Computed values

Within PBEsol, RuCoNiGe6 (Imm2, No. 44) is found to have an atomic volume of 15.4 A^3/atom.
Within PBEsol, Ag4Bi4Se7S (R3m) is found to have an atomic volume of 23.5 A^3/atom.
Within PBE+D3, RbO3Cl (R3m, No. 160) (remark: doubtful: it relaxed to a cell whose proportions differ from the given one's by over 8%) is found to have an atomic volume of 17.6 A^3/atom. Experimentally, it has a volume of 17.51 Å³/atom (diffraction).
Zn6SeSTe4 (C2, No. 5) was studied in Stillinger-Weber (force field), where its atomic volume equals 26.0 A^3/atom.